pyrochlore Gd2Mo2O7: calculated and measured properties

### Lattice constant a
| source | value | notes |
|---|---|---|
| PBEsol | 10.29 Å | calculated |
| measured | 10.348 Å | 300 K, neutron powder diffraction |
| measured | 10.366 Å | cubic pyrochlore, powder, 300 K, X-ray diffraction |

### Bulk modulus
| source | value | notes |
|---|---|---|
| r2SCAN | 199 GPa | calculated |
| measured | 151.8 GPa | powder, 295 K, synchrotron XRD in a diamond anvil cell |

### Net moment
| source | value | notes |
|---|---|---|
| SCAN | 1.636 μB/atom | calculated |
| WC | 1.636 μB/atom | calculated |
| PBEsol | 1.636 μB/atom | calculated |
| measured | 1.436 μB | saturation moment per atom, cubic pyrochlore, powder, 2.5 K, magnetisation |